Simulation summary

1. pyrochlore neodymium stannate: r2SCAN compression modulus 181 GPa; vs lab value: bulk modulus = 199 GPa (polycrystal, ultrasonic resonance)